With PET-OMAD-S (machine-learned potential), we obtain for ordered Hg₀.₅Zn₀.₅S₀.₅Se₀.₅ (R3m, #160) (ε_[0001] = -2.4%, uniaxial) a volume of 23.5 Å³ per atom.
With PBE, we obtain for LuTaO₄ (lutetium tantalate) (P4̄m2, #115) (P = 5 GPa) a volume of 11.0 Å³ per atom. When LuTaO4 (P2/c) at ambient pressure is measured, the volume is 11.92 Å³/atom (diffraction).
Calculations on ZrCl₄ (zirconium tetrachloride) (P2/c, #13) (ε_[100] = -3%, uniaxial) with PBE+D3(BJ) yield a volume of 27.3 Å³ per atom. Experiment gives unstrained ZrCl4 (P2/c) a volume of 27.82 Å³/atom (diffraction).
Calculations on Zn₃SeTe₂ (P3m1, #156) with Stillinger-Weber (force field) yield a volume of 26.4 Å³ per atom.
Calculations on AlTaO₄ (aluminum tantalate) (P4̄m2, #115) with PBEsol yield a volume of 9.7 Å³ per atom. When AlTaO4 (C2/m) is measured, the volume is 11.73 Å³/atom (diffraction).
Calculations on NiPt₂Co₆Fe₅ (P4mm, #99) (ε_[110] = +1.5%, uniaxial) with PBEsol yield a volume of 11.6 Å³ per atom.
With CHGNet 0.3.0 (machine-learned potential), we obtain for Ru₃FeNi₄ (R3̄m, #166) (P = 7.5 GPa) a volume of 11.7 Å³ per atom.
Calculations on Co₃RuSi₄ (R3, #146) ((0001) biaxial strain, ε = +1%) with PBE yield a volume of 11.7 Å³ per atom.